{"compound": "cadmium(II) fluoride", "space_group": "P42/mnm", "method": "DFT-r2SCAN", "atomic volume [A^3/atom]": 15.3, "experiment": "CdF2 (Fm-3m): volume 13.03 Å³/atom (diffraction)"}
{"compound": "KMnS2", "space_group": "I-42d", "method": "DFT-r2SCAN", "atomic volume [A^3/atom]": 23.9}
{"compound": "SrZn2", "space_group": "P4332", "method": "DFT-r2SCAN", "atomic volume [A^3/atom]": 25.1, "experiment": "SrZn2 (Imma): volume 24.28 Å³/atom (diffraction)"}
{"compound": "LiBa2AlO4", "space_group": "Cmc21", "method": "DFT-PBE", "atomic volume [A^3/atom]": 15.4}
{"compound": "KBe2(BO3)F2", "space_group": "R-3c", "method": "r2SCAN+rVV10", "atomic volume [A^3/atom]": 11.2, "experiment": "volume 11.75 Å³/atom (291 K, diffraction)"}
{"compound": "CoFeCrO4", "space_group": "Imma", "method": "r2SCAN+U", "atomic volume [A^3/atom]": 10.6}
{"compound": "Mg3MnSe4", "space_group": "P-4m2", "method": "r2SCAN+rVV10", "atomic volume [A^3/atom]": 25.7}
{"compound": "lead metavanadate", "space_group": "C2/m", "method": "r2SCAN+rVV10", "atomic volume [A^3/atom]": 14.5}
{"compound": "KCoH8", "space_group": "I-4m2", "method": "DFT-r2SCAN", "atomic volume [A^3/atom]": 9.8}
{"compound": "Y2O2(TeO3)", "space_group": "P21", "method": "DFT-PBE", "atomic volume [A^3/atom]": 15.0}
{"compound": "Cs10Cu2Te2Se5", "space_group": "Cm", "method": "DFT-PBE", "atomic volume [A^3/atom]": 51.8}
{"compound": "Y4Ru5Ir3B8", "space_group": "C2", "method": "DFT-PBE", "atomic volume [A^3/atom]": 14.5}
{"compound": "lithium ozonide", "space_group": "Cm", "method": "DFT-r2SCAN", "atomic volume [A^3/atom]": 9.4, "experiment": "LiO3 (Imm2): volume 9.78 Å³/atom (diffraction)"}
{"compound": "Mg2HfSe4", "space_group": "Fd-3m", "method": "r2SCAN+rVV10", "atomic volume [A^3/atom]": 24.5}
{"compound": "W4ReAlC6", "space_group": "R-3m", "system": "no spin", "method": "DFT-r2SCAN", "atomic volume [A^3/atom]": 10.1}
{"compound": "Tb3Os", "space_group": "Pnma", "method": "DFT-r2SCAN", "atomic volume [A^3/atom]": 26.7}
{"compound": "BaSbSe2F", "space_group": "P-1", "method": "r2SCAN+rVV10", "atomic volume [A^3/atom]": 27.1, "experiment": "volume 26.88 Å³/atom (293 K, diffraction)"}
{"compound": "Ag3Co2F7", "space_group": "P-1", "method": "r2SCAN+U", "atomic volume [A^3/atom]": 13.3}
{"compound": "Ba2TaIrSe6", "space_group": "P-3m1", "method": "HSEsol", "atomic volume [A^3/atom]": 25.5}
{"compound": "Zr2CrFeGe2", "space_group": "P21/m", "method": "DFT-r2SCAN", "atomic volume [A^3/atom]": 16.7}
{"compound": "Nd2MnMoO6", "space_group": "P21/c", "method": "r2SCAN+U", "atomic volume [A^3/atom]": 12.9}
{"compound": "LaAlSi2", "space_group": "P-3m1", "method": "DFT-r2SCAN", "atomic volume [A^3/atom]": 21.7, "experiment": "volume 21.80 Å³/atom (diffraction)"}
{"compound": "Cs4NiFe3O8", "space_group": "P-4", "method": "DFT-r2SCAN", "atomic volume [A^3/atom]": 18.2}
{"compound": "sodium antimony disulfide", "space_group": "Pna21", "method": "HSE06+D3", "atomic volume [A^3/atom]": 22.8, "experiment": "NaSbS2 (P-1): volume 23.95 Å³/atom (diffraction)"}
{"compound": "RhPd2H5", "space_group": "P3m1", "method": "DFT-r2SCAN", "atomic volume [A^3/atom]": 7.6}
{"compound": "lutetium aluminum garnet", "space_group": "Ia-3d", "method": "DFT-HSE06", "atomic volume [A^3/atom]": 10.6}
{"compound": "K2CrIr3As4", "space_group": "C222", "method": "DFT-r2SCAN", "atomic volume [A^3/atom]": 21.9}
{"compound": "TiSbI3Cl4", "space_group": "P-3", "method": "r2SCAN+D4", "atomic volume [A^3/atom]": 37.1}
{"compound": "LiPd2B2", "space_group": "I4/mmm", "method": "DFT-r2SCAN", "atomic volume [A^3/atom]": 11.4}
{"compound": "Sb2S3", "space_group": "P21/m", "method": "r2SCAN+rVV10", "atomic volume [A^3/atom]": 25.0, "experiment": "Sb2S3 (Pnma): volume 24.30 Å³/atom (diffraction)"}
{"compound": "LiMg(CN2)(N3)", "space_group": "P21/m", "method": "DFT-r2SCAN", "atomic volume [A^3/atom]": 10.9}
{"compound": "VRhGe", "space_group": "Pnma", "system": "spin polarisation off", "method": "DFT-r2SCAN", "atomic volume [A^3/atom]": 14.2}